Simulation summary

Compound, Space group, System, Method, Result, measured
InGaTe2, I222, -, DFT-PBE, lattice constant a 7.007 Å; lattice constant b 8.398 Å; lattice constant c 8.496 Å; density 5.843 g/cm³; mean distance to the nearest neighbour 2.910 Å; shortest distance from Te to its first shell of neighbours 2.691 Å, -
rhombohedral MgHgPb3Te5, "R3m, rhombohedral", +1.6% uniaxial strain along [0001], DFT-PBE, lattice constant a 4.484 Å; lattice constant c 56.09 Å; density 7.571 g/cm³; mean distance to the nearest neighbour 3.147 Å; shortest distance from Pb to its first shell of neighbours 3.242 Å; longest distance from Pb to its first shell of neighbours 3.312 Å, -
LuNd2Ni3Si6, Cmmm, -, DFT-PBE, lattice constant a 5.307 Å; lattice constant b 19.55 Å; lattice constant c 7.925 Å, -
monoclinic TiZrSiGe, "Pm, monoclinic", at 8 GPa, DFT-PBEsol, lattice constant a 2.880 Å; lattice constant b 3.735 Å; lattice constant c 5.837 Å; density 6.423 g/cm³; mean distance to the nearest neighbour 2.607 Å; shortest distance from Ge to its first shell of neighbours 2.614 Å, -
trigonal W2HfN3, "P-3m1, trigonal", at 16 GPa, DFT-PBE, lattice constant a 3.036 Å; lattice constant c 7.711 Å; density 15.86 g/cm³; mean distance to the nearest neighbour 2.152 Å; shortest distance from W to its first shell of neighbours 2.131 Å; longest distance from W to its first shell of neighbours 2.221 Å, -
hexagonal PbZnTi4C2, "P-6m2, hexagonal", -3% uniaxial strain along [11-20], DFT-PBE, lattice constant a 3.142 Å; lattice constant c 13.93 Å; density 6.937 g/cm³; mean distance to the nearest neighbour 2.321 Å; shortest distance from Ti to its first shell of neighbours 2.105 Å; longest distance from Ti to its first shell of neighbours 2.148 Å, -
trigonal Zn3MgO4, "P3m1, trigonal", -3.6% biaxial strain in the (11-20) plane, DFT-PBEsol, lattice constant a 3.201 Å; lattice constant c 19.98 Å; density 5.133 g/cm³; mean distance to the nearest neighbour 1.957 Å; shortest distance from Zn to its first shell of neighbours 1.959 Å; longest distance from Zn to its first shell of neighbours 1.980 Å, -
TaNbCo4, R-3m, +1.5% biaxial strain in the (0001) plane, DFT-PBEsol, lattice constant a 4.763 Å; lattice constant c 22.77 Å; density 11.35 g/cm³; mean distance to the nearest neighbour 2.472 Å; shortest distance from Nb to its first shell of neighbours 2.738 Å; longest distance from Nb to its first shell of neighbours 2.902 Å, -
trigonal Zn2SSe, "P3m1, trigonal", -, DFT-PBE, lattice constant a 3.945 Å; lattice constant c 19.38 Å; density 4.611 g/cm³; mean distance to the nearest neighbour 2.392 Å; shortest distance from Zn to its first shell of neighbours 2.352 Å; longest distance from Zn to its first shell of neighbours 2.483 Å, -
hexagonal FeZr6Te2, "P-62m, hexagonal", -, DFT-PBEsol, lattice constant a 7.726 Å; lattice constant c 3.552 Å; density 7.762 g/cm³; mean distance to the nearest neighbour 2.778 Å, "a = 7.752, c = 3.626 Å (single crystal, single-crystal diffraction)"
trigonal VCrAs2, "P-3m1, trigonal", -, DFT-PBEsol, lattice constant a 3.495 Å; lattice constant c 5.827 Å; density 6.810 g/cm³; mean distance to the nearest neighbour 2.479 Å, -
α-Si3N4, -, at 1.5 GPa, DFT-PBE, lattice constant a 7.796 Å; lattice constant c 5.651 Å; density 3.133 g/cm³; mean distance to the nearest neighbour 1.737 Å; shortest distance from Si to another atom 1.731 Å, "Si3N4 (α, P31c) at ambient pressure: a = 7.752 Å (X-ray diffraction), density = 3.18 g/cm³ (x-ray diffraction)"
rhombohedral In2Sc2YN5, "R3m, rhombohedral", +1.5% biaxial strain in the (0001) plane, DFT-PBE, lattice constant a 3.379 Å; lattice constant c 39.59 Å; density 6.091 g/cm³; mean distance to the nearest neighbour 2.332 Å; shortest distance from Sc to its first shell of neighbours 2.288 Å; longest distance from Sc to its first shell of neighbours 2.348 Å, -
tetragonal Ba2Mn2Sb3Bi, "I4mm, tetragonal", +1.5% biaxial strain in the (001) plane, DFT-PBE, lattice constant a 4.559 Å; lattice constant c 24.49 Å; density 6.256 g/cm³; mean distance to the nearest neighbour 3.092 Å; shortest distance from Sb to its first shell of neighbours 2.752 Å; longest distance from Sb to its first shell of neighbours 3.606 Å, -
hexagonal SnAg3, "P-6m2, hexagonal", at 2.5 GPa, DFT (LDA), lattice constant a 2.981 Å; lattice constant c 9.181 Å; density 10.40 g/cm³; mean distance to the nearest neighbour 2.827 Å; shortest distance from Sn to its first shell of neighbours 2.953 Å; longest distance from Sn to its first shell of neighbours 2.981 Å, SnAg3 (Pmmn) at ambient pressure: density = 9.83 g/cm³ (aged filings)
monoclinic Ta2LiKO6, "C2, monoclinic", -, DFT-PBEsol, lattice constant a 5.269 Å; lattice constant b 9.539 Å; lattice constant c 5.482 Å; density 6.075 g/cm³; mean distance to the nearest neighbour 2.039 Å; β of the conventional cell 91.15 °, -
orthorhombic NbTiHf2N4, "Pmmm, orthorhombic", -2% biaxial strain in the (100) plane, DFT-PBEsol, lattice constant a 3.156 Å; lattice constant b 4.317 Å; lattice constant c 6.125 Å; density 11.02 g/cm³; mean distance to the nearest neighbour 2.157 Å; shortest distance from N to its first shell of neighbours 2.154 Å, -
hexagonal WTaS4, "P-6m2, hexagonal", at 1 GPa, PBE+D3(BJ), lattice constant a 3.218 Å; lattice constant c 11.89 Å; density 7.678 g/cm³; mean distance to the nearest neighbour 2.433 Å; mean distance from the Ta site to its 6 nearest neighbours 2.448 Å, -
orthorhombic MoW2Si6, "C222, orthorhombic", +1.5% biaxial strain in the (100) plane, DFT-PBEsol, lattice constant a 4.543 Å; lattice constant b 8.052 Å; lattice constant c 6.692 Å; density 8.576 g/cm³; mean distance to the nearest neighbour 2.583 Å; shortest distance from Mo to its first shell of neighbours 2.590 Å, -
orthorhombic Ti2PbSrO6, "Pmm2, orthorhombic", +2.4% biaxial strain in the (100) plane, DFT-PBEsol, lattice constant a 3.833 Å; lattice constant b 7.984 Å; lattice constant c 4.091 Å; density 6.452 g/cm³; mean distance to the nearest neighbour 2.019 Å; shortest distance from Pb to its first shell of neighbours 2.470 Å, -
rhombohedral Sb, "R-3m, rhombohedral", at 3 GPa, DFT-PBEsol, lattice constant a 4.273 Å; lattice constant c 10.70 Å; density 7.170 g/cm³; mean distance to the nearest neighbour 2.912 Å; shortest distance from Sb to its first shell of neighbours 2.912 Å; longest distance from Sb to its first shell of neighbours 2.912 Å, "Sb (A7, R-3m) at ambient pressure: a = 4.307, c = 11.273 Å (299 K); Sb (rhombohedral, R-3m) at ambient pressure: density = 6.7 g/cm³ (293 K)"
CdHgCl4, P-4m2, -, PBE+D3(BJ), lattice constant a 4.393 Å; lattice constant c 8.217 Å; density 4.762 g/cm³; mean distance to the nearest neighbour 2.536 Å, -
hexagonal Ni5Y, "P6/mmm, hexagonal", -, DFT-PBEsol, lattice constant a 4.809 Å; lattice constant c 3.898 Å; density 8.134 g/cm³; mean distance to the nearest neighbour 2.457 Å; shortest distance from Y to its first shell of neighbours 2.776 Å; longest distance from Y to its first shell of neighbours 3.095 Å, "a = 4.867, c = 3.973 Å (diffraction), density = 7.76 g/cm³ (CaCu5 type, X-ray density from lattice constants)"
Ba2SrTi3O9, P4mm, -0.8% biaxial strain in the (001) plane, DFT (LDA), lattice constant a 3.880 Å; lattice constant c 11.88 Å; density 6.034 g/cm³; mean distance to the nearest neighbour 2.070 Å; shortest distance from O to its first shell of neighbours 1.842 Å; longest distance from O to its first shell of neighbours 2.122 Å, -